{"compound": "RbSiH3", "space_group": "P21/m", "system": "(001) surface, 13.2 Å film", "method": "DFT (LDA)", "ionization energy [eV]": 4.5}
{"compound": "KSrBr3", "space_group": "No. 63", "method": "DFT (r2SCAN)", "calculated band gap [eV]": 5.1}
{"compound": "PdAu2Sn6", "system": "(100) film, about 10 Å thick (on the ordered crystal's own axes), with In for the outermost Sn", "method": "hybrid DFT (HSE06)", "work function [eV]": 4.3}
{"compound": "CaPb2Te3", "space_group": "P-3m1", "system": "(11-20) surface, 11.3 Å film", "method": "DFT (LDA)", "remark": "doubtful: it includes the strain energy of another functional's geometry", "surface energy [J/m2]": 0.6}
{"compound": "CaCu2Zn2", "space_group": "No. 139", "system": "point defect V_Cu× (6-fold site), cell size N_atoms = 30", "method": "vdW-DF-cx", "density of states within about 0.4 eV of the Fermi level [states/eV per atom]": 0.453}
{"compound": "V2O3", "space_group": "No. 12", "method": "DFT (PBEsol)", "volume [Å³/atom]": 9, "measured": "V2O3 (R-3c): volume 9.86 Å³/atom (diffraction)"}
{"compound": "Pb3S2Se", "space_group": "P21/m", "system": "(010) surface, 6.0 Å film", "method": "hybrid DFT (HSE06)", "electron affinity [eV]": 2.6}
{"compound": "α-WP2", "system": "vanadium replacing tungsten, 16.7% V substitution", "method": "rMS-RPBEl", "density of states within about 0.4 eV of the Fermi level [states/eV per atom]": 0.353}
{"compound": "SrCo2N2", "space_group": "No. 140", "method": "DFT (PBEsol)", "volume [Å³/atom]": 15}
{"compound": "CsGaBiH", "space_group": "No. 156", "system": "(11-20) surface plane, film thickness 9.1 Å", "method": "MGGAC", "electron affinity [eV]": 2.4}
{"compound": "PbGe2Br6", "space_group": "No. 166", "system": "point defect V_Br× (site 1 of 3), 36-atom supercell, referenced to the pure elements", "method": "r2SCAN+rVV10", "remark": "doubtful: the cells may differ in a second way, such as a distortion that only some of them made, so their differences needn't come from the stated change", "defect formation energy [eV]": 2.8}
{"compound": "zinc-blende BP", "space_group": "No. 216", "system": "point defect Fe_B, 1 out of 27", "method": "DFT (PBEsol)", "net spin moment of the cell [μB]": 1, "largest spin moment on one atom [μB]": 0.577}
{"compound": "Mg8Ag6Sn", "space_group": "No. 148", "method": "DFT (r2SCAN)", "volume [Å³/atom]": 21}
{"compound": "Cs2HfCl4Br2", "space_group": "No. 12", "system": "(001) surface plane, film thickness 12.2 Å", "method": "hybrid DFT (HSE06)", "calculated smallest direct gap [eV]": 5.107}
{"compound": "Ca3VN3", "space_group": "Cmcm", "system": "(001) surface, 7.5 Å film", "method": "DFT (PBEsol)", "electron affinity [eV]": 2.9}
{"compound": "TiSnSe2Te2", "space_group": "No. 10", "system": "2D sheet, 1 ML", "method": "r2SCAN-L", "remark": "doubtful", "work function [eV]": 5.4}
{"compound": "Au4Ag3Al", "space_group": "P4/mmm", "method": "hybrid DFT (HSE06)", "remark": "doubtful: it includes the strain energy of another functional's geometry", "energy of formation [eV/atom]": -0.1}
{"compound": "ZrNb2C2", "space_group": "No. 71", "system": "(100) surface plane, film thickness 4.8 Å", "method": "r2SCAN+SOC", "density of states within about 0.2 eV of the Fermi level [states/eV per atom]": 0.717}
{"compound": "Nb4GeC2Sb", "space_group": "No. 187", "system": "point defect Si_Ge, 1 out of 4", "method": "PET-OMat-S (machine-learned potential)", "substitution energy [eV]": 0.1}
{"compound": "MgPbS2", "space_group": "No. 166", "method": "PET-OMat-S (machine-learned potential)", "energy of formation [eV/atom]": -0.9}
{"compound": "wurtzite CdTe", "space_group": "P63mc", "system": "Na substituting for Cd, 1 in 18", "method": "DFT (PBEsol)", "calculated widest gap near the Fermi level [eV]": 0.772, "calculated gap between filled and empty levels [eV]": 0.000, "measured": "CdTe (P63mc): band gap 1.47 eV (film, UV-Vis absorption)"}
{"compound": "TlInF3", "space_group": "No. 12", "method": "hybrid DFT (HSE06)", "calculated band gap [eV]": 3.1}
{"compound": "Ta2PdAl3", "space_group": "No. 194", "system": "(10-10) surface plane, film thickness 8.9 Å", "method": "DFT (r2SCAN)", "mean distance to the nearest neighbour [Å]": 2.602, "distance between the film's outermost nuclei [Å]": 7.798, "shortest distance between two atoms [Å]": 2.400}
{"compound": "Y3Cu", "space_group": "No. 123", "system": "(110) surface plane, film thickness 4.9 Å", "method": "DFT (LDA)", "work function [eV]": 2.3}